Calculated properties

Task: estimate the LDA result for the (110) surface of WNi [P4/mmm] (5.6 Å film) (remark: doubtful: it includes the strain energy of another functional's geometry).
Answer: surface energy per unit area 3.40 J m⁻²

Task: estimate the GGA-PBE result for the (110) surface of GdO [F-43m] (7.6 Å film) (remark: not the ground state).
Answer: surface energy per unit area 0.43 J m⁻²

Q: What does PBE+D3(BJ) give for a neutral In-on-Ga antisite in In3GaTeSe3 [P3m1] (32-atom cell)?
A: The theoretical largest energy gap near the Fermi level is 0.353 eV and the theoretical occupied-unoccupied gap is 0.353 eV.

Task: estimate the GGA-PBEsol result for a sheet of InBr3.
Answer: valence band maximum below the vacuum level 7.27 eV

Task: estimate the GGA-PBE result for AuAg9In2 [Cmmm].
Answer: density of states within about 0.4 eV of the Fermi energy 0.293 states/eV per atom

Task: estimate the GGA-PBEsol result for Y substituting for Hf in monoclinic HfO2 [P21/c] (1 in 8).
Answer: theoretical largest energy gap near the Fermi level 4.242 eV and theoretical occupied-unoccupied gap 0.000 eV
In the lab, undoped HfO2 (monoclinic, P21/c) shows a band gap of 5.8 eV.

Task: estimate the GGA-PBE result for titanium on the scandium site in perovskite-type Rh3ScB (12.5% Ti).
Answer: unit-cell parameter a 4.113 Å, ⟨d_NN⟩ (dopant site, 12-fold coordination) 2.846 Å and relative change in volume per atom -0.482 %

Q: What does GGA-PBEsol give for a (0001)-oriented surface of D019 SnMg3 (5.2 Å film)?
A: The WF is 3.85 eV.

Q: What does r²SCAN give for fluorine on the oxygen site (6-fold site) in tetragonal RuZrSr2O6 [I4/m] (8.33% F)?
A: The unit-cell parameter a is 5.717 Å, the c is 8.075 Å, the ⟨d_NN⟩ (dopant site, 2-fold coordination) is 2.154 Å and the relative change in volume per atom is 1.176 %.

Task: estimate the optB88-vdW result for arsenic on the tellurium site (site 3 of 4) in orthorhombic WTe2 (tungsten(IV) telluride) [Pmn21] (1 in 16) (remark: doubtful: it includes the strain energy of another functional's geometry).
Answer: substitution energy E_sub 0.43 eV

Q: What does GGA-PBE give for the (11-20) surface of GaAlO3 [R-3] (7.4 Å film)?
A: The valence band maximum below the vacuum level is 7.02 eV.

Q: What does PBE+D3(BJ) give for an ultrathin sheet of hexagonal ordered In0.5Ga0.5S [P63mc] (1 layer)?
A: The theoretical energy band gap is 2.01 eV.

Q: What does LDA give for the (110) surface of rock-salt ScN [Fm-3m] (15.8 Å film) (remark: doubtful)?
A: The density of states within about 0.2 eV of the Fermi energy is 0.040 states/eV per atom.

Task: estimate the SCAN result for orthorhombic CrGe2Se2S [Immm] (remark: doubtful: it includes the strain energy of another functional's geometry).
Answer: formation energy referenced to the Immm phases of CrGe2Se3 and CrGe2S3 12.59 meV atom⁻¹

Q: What does revTPSS give for carbon on the nitrogen site (next to 3 Hf) in rhombohedral Hf3Ge3N8 [R3] (12.5% C) (remark: doubtful: the moment doesn't fit the electron count, so bands are partly filled on this k-mesh)?
A: The total spin moment m_s of the cell is 0.600 μ_B and the maximum spin magnetic moment on a single atom is 0.134 μ_B.

Task: estimate the GGA-PBE result for neutral phosphorus on the aluminum site in CuPt-ordered In0.5Al0.5P [R3m] (28-atom cell).
Answer: average outward breathing displacement of the defect's nearest neighbours 0.043 Å and largest displacement of a host atom 0.164 Å

Task: estimate the GGA-PBEsol result for a neutral vacancy on the sulfur sublattice (next to 4 Cd) in monoclinic Cd5MgS3Te3 [Pm] (24-atom cell, from the pure elements) (remark: doubtful: it includes the strain energy of another functional's geometry).
Answer: E_f 3.24 eV

Task: estimate the GGA-PBE result for L12 Pt3Ti [Pm-3m].
Answer: theoretical energy band gap 0.00 eV

Task: estimate the AM05 result for oxygen on the fluorine site (3-fold site) in cotunnite strontium difluoride (1 in 16).
Answer: total spin moment m_s of the cell 1 μ_B and maximum spin magnetic moment on a single atom 0.856 μ_B

Q: What does LAK give for a neutral vacancy on the aluminum sublattice in 3C-aluminium nitride (32-atom cell, Al-rich) (remark: doubtful: it includes the strain energy of another functional's geometry)?
A: The E_f is 8.95 eV.

Task: estimate the r²SCAN result for a neutral vacancy on the sulfur sublattice in cubic CuS2 (copper disulphide) [Pa-3] (24-atom cell).
Answer: density of states within about 0.4 eV of the Fermi energy 0.519 states/eV per atom

Task: estimate the PET-OMat-S (machine-learned potential) result for a (001)-oriented surface of monoclinic ordered Zr0.5Ti0.5O2 [P2/c] (7.6 Å film).
Answer: surface energy per unit area 0.96 J m⁻²

Q: What does r2SCAN+D3(BJ) give for carbon on the nitrogen site (next to 4 Si) in rhombohedral ordered Ge0.5Si2.5N4 [R-3m] (1 in 16)?
A: The maximum spin magnetic moment on a single atom is 0.341 μ_B.

Task: estimate the PBE0 result for zinc-blende CdTe [F-43m].
Answer: theoretical energy band gap 1.99 eV
When it is measured, the band gap is 1.44 eV (298 K).

Q: What does LDA give for an ultrathin sheet of Ta3Br6Cl2 (remark: doubtful: the average over energy may be far from the value at the Fermi level itself, and can even change the other way)?
A: The density of states within about 0.4 eV of the Fermi energy is 0.255 states/eV per atom.

Task: estimate the GGA-PBE result for alpha-titanium.
Answer: unit-cell parameter a 2.934 Å, c 4.641 Å, density 4.595 g/cm³, average distance from each atom to its closest neighbor 2.873 Å and shortest interatomic contact 2.873 Å
Experiment gives it a = 2.951 Å (alpha, hcp, powder, XRD) and a density of 4.5 g/cm³ (wire).

Task: estimate the MS2 result for trigonal Al9AuPd5 [P31m] (middle pair).
Answer: density of states within about 0.4 eV of the Fermi energy 0.221 states/eV per atom

Task: estimate the GGA-PBEsol result for trigonal LuF3 (lutetium(III) fluoride) [P-3m1].
Answer: mean atomic volume 13.8 A^3/atom

Q: What does r²SCAN give for a (110)-oriented surface of L21 CrCo2Si (8.0 Å film)?
A: The net magnetic moment μ is 1.01 μB per atom.

Task: estimate the PBEsol+D3(BJ) result for a neutral vacancy on the beryllium sublattice in alpha-beryllium dichloride [Ibam] (30-atom cell).
Answer: total spin moment m_s of the cell 2 μ_B and maximum spin magnetic moment on a single atom 0.226 μ_B

Task: estimate the r²SCAN result for platinum on the nickel site in tetragonal ZnNiCaP2 [I-4m2] (1 in 5).
Answer: density of states within about 0.4 eV of the Fermi energy 0.361 states/eV per atom

Q: What does GGA-PBEsol give for a (010)-oriented surface of orthorhombic FeSb2 (iron diantimonide) [Pnnm] (9.6 Å film) (remark: doubtful)?
A: The surface energy per unit area is 1.28 J m⁻².